MACE-MPA-0 (machine-learned potential) run on monoclinic Mo2CoNiSi8 [P2/m, #10], under 8 GPa finished: volume per atom = 13 A^3/atom
MACE-MPA-0+D3(BJ) (machine-learned potential) run on trigonal MgZn2O3 [P3m1, #156], ordered P3m1 structure with 17% unlike-atom pairs finished: volume per atom = 12 A^3/atom
PET-OMAD-S (machine-learned potential) run on cubic Rb2SeBr6 [Fm-3m, #225] finished: volume per atom = 32 A^3/atom
GGA-PBE run on ScIn2N3 [Cmc21], -1% uniaxial strain along [001] finished: volume per atom = 15 A^3/atom
RPBE+D3 run on trigonal Se [P3_121, #152] (remark: doubtful: it relaxed to a cell whose proportions differ from the given one's by over 8%) finished: volume per atom = 28 A^3/atom [experiment: volume = 26.10 Å³/atom (diffraction)]
GGA-PBE run on InCuO [Pma2], at 2 GPa finished: volume per atom = 16 A^3/atom
DFT-LDA run on orthorhombic TiVW2N2 [C222_1, #20], (001) biaxial strain, ε = -2% finished: volume per atom = 11 A^3/atom
PET-MAD-S 1.6 (machine-learned potential) run on cubic AgIn5S8 finished: volume per atom = 23 A^3/atom
GGA-PBEsol run on tetragonal NbNi [P4/nmm, #129], under 7.5 GPa finished: volume per atom = 14 A^3/atom
r²SCAN run on orthorhombic Ti3NbSi8 [Amm2, #38] finished: volume per atom = 14 A^3/atom
rigid-ion Morse (force field) run on MgZnO2 [P3m1], -1.5% biaxial strain in the (11-20) plane finished: volume per atom = 12 A^3/atom
PET-OMat-S+D3(BJ) (machine-learned potential) run on cubic SnBr4 [P-43m, #215] finished: volume per atom = 37 A^3/atom [experiment: SnBr4 (P21/c): volume = 38.96 Å³/atom (diffraction)]
PBE+D3(BJ) run on trigonal KGaSSe [P3m1, #156] finished: volume per atom = 29 A^3/atom
DFT-LDA run on tetragonal TiRuSi2 [P4/mmm, #123] finished: volume per atom = 13 A^3/atom
r2SCAN+rVV10 run on hexagonal graphite (C), (0001) biaxial strain, ε = -1% finished: volume per atom = 8 A^3/atom [experiment: unstrained C (P63/mmc): volume = 8.82 Å³/atom (diffraction)]
MACE-MPA-0 (machine-learned potential) run on monoclinic BaB2S4 [Cc, #9], (100) biaxial strain, ε = -1.2% finished: volume per atom = 22 A^3/atom [experiment: unstrained BaB2S4 (Cc): volume = 20.99 Å³/atom (diffraction)]
r2SCAN+rVV10 run on tetragonal ZnPb3O4 [P4mm, #99] finished: volume per atom = 18 A^3/atom
MACE-MPA-0 (machine-learned potential) run on trigonal K3ClI2 [P-3m1, #164], (11-20) biaxial strain, ε = -1.2% finished: volume per atom = 41 A^3/atom
GGA-PBEsol run on cubic SrNbO3 finished: volume per atom = 13 A^3/atom [experiment: SrNbO3 (Pnma): volume = 13.07 Å³/atom (diffraction)]
GGA-PBE run on NbTiSi2 [Pmmm] finished: volume per atom = 15 A^3/atom
PW91 run on cubic HfO2 finished: volume per atom = 11 A^3/atom [experiment: volume = 11.15 Å³/atom (diffraction)]
PBE+D3(BJ) run on tetragonal Cu6InSn [P4/mmm, #123], (001) biaxial strain, ε = +1% finished: volume per atom = 14 A^3/atom
r²SCAN run on trigonal InAl2P3 [P3m1, #156] finished: volume per atom = 22 A^3/atom
GGA-PBEsol run on hexagonal WSi2 [P6_222, #180], (11-20) biaxial strain, ε = +2% finished: volume per atom = 14 A^3/atom [experiment: unstrained WSi2 (I4/mmm): volume = 13.48 Å³/atom (diffraction)]
PET-OMat-S (machine-learned potential) run on rhombohedral InAlAsSb [R3m, #160] finished: volume per atom = 24 A^3/atom
GGA-PBE run on monoclinic Ba2BiPbS6 [C2/m, #12] finished: volume per atom = 29 A^3/atom
DFT-LDA run on KNaBr2 [P-3m1] finished: volume per atom = 29 A^3/atom
PET-OMat-S (machine-learned potential) run on monoclinic GeSi5N8 [Pm, #6] finished: volume per atom = 11 A^3/atom
GGA-PBE run on monoclinic LuTaO4 [P2/c, #13], uniaxial strain ε = -0.75% along [100] (remark: doubtful: this method may have relaxed the cell to another structure than the given one) finished: volume per atom = 13 A^3/atom [experiment: unstrained LuTaO4 (P2/c): volume = 11.92 Å³/atom (diffraction)]
PBE+D4+SOC run on tetragonal Hg2STe [P-4m2, #115], uniaxial strain ε = +1.5% along [001] finished: volume per atom = 30 A^3/atom
GGA-PBEsol run on trigonal Ni3AgIn6 [P3m1, #156], (11-20) biaxial strain, ε = -2.4% finished: volume per atom = 18 A^3/atom
PBE+D3(BJ) run on trigonal In2AlTe2S2 [P3m1, #156] finished: volume per atom = 27 A^3/atom